Computed values

## Cs₂AuInCl₆ in #31, under 4 GPa
HSE06@PBE results
theoretical electronic band gap: 2.18 eV

## ordered Hf₀.₇₅Zr₀.₂₅Mo₂ in #160, (0001)-plane biaxial strain: +1.6%
optB86b-vdW results
mean density of states in a window of roughly ±0.4 eV centred on EF: 0.612 states/eV per atom

## ordered In₀.₅Ga₀.₅S₀.₅Se₀.₅ in #187, (0001)-plane biaxial strain: -1.5%
PBE+D3(BJ) results
lowest zone-center optical phonon frequency (negative if imaginary): 18.83 1/cm

## ordered Si₀.₅Ge₀.₅ in #6, uniaxially strained by -0.8% along [010]
Tersoff (force field) results
energy difference ΔE with respect to the unstrained lattice: 0.589 meV per atom
uniaxial normal stress (compression negative): -1.125 GPa

## MgPb4S3Se2 in Cm, +3% shear strain between [001] and [010]
mBJ results
me*: 0.28 m_e

## Cr₂AlNbSe₆ in #146
PBE results
remark: doubtful: it includes the strain energy of another functional's geometry
enthalpy of formation: -0.59 eV atom⁻¹

## Ca4AsNbS8 in C2/m, on the lattice of Ca4SbNbS8
HSE06 results
theoretical min. direct gap: 1.016 eV

## HfTaN₂ in #123, in the unit cell of HfWN₂
r2SCAN results
mean density of states in a window of roughly ±0.2 eV centred on EF: 0.372 states/eV per atom
Fermi velocity averaged over the Fermi surface: 9.639 10⁵ m/s

## Cu₆AlSi in #25
PBEsol results
calculated density: 7.721 g cm⁻³
avg. NN distance rNN: 2.520 Å
a-axis lattice constant: 4.122 Å
b: 5.116 Å
c lattice constant: 4.451 Å
mean Si-site bond distance (CN = 12): 2.539 Å

## ordered Ge₀.₂Si₀.₈C in #119, uniaxially strained by +2.4% along [110]
GFN1-xTB (tight binding) results
theoretical min. direct gap: 2.227 eV

## ordered In₀.₅Ga₀.₅As in #156
PBEsol results
remark: doubtful: it includes the strain energy of another functional's geometry
enthalpy of formation: -0.21 eV atom⁻¹

## RhCo in P-6m2
AM05 results
remark: doubtful: it includes the strain energy of another functional's geometry
enthalpy of formation: 0.07 eV atom⁻¹

## cotunnite-type CaF₂
HSE06@PBE results
theoretical electronic band gap: 9.96 eV
experiment: CaF2 (Fm-3m): band gap 12.0 eV

## sigma-Ta₂Al in #136
PBEsol results
mean density of states in a window of roughly ±0.4 eV centred on EF: 0.643 states/eV per atom

## Ni₃Sn₂Bi₂ in #8, uniaxially strained by +3% along [100]
PBEsol results
longest Ni–neighbour distance in the first coordination sphere: 2.969 Å
strain averaged over the two transverse directions: -0.782 %

## half-Heusler LiMgP
PBEsol results
volume per atom: 17.7 Å³/atom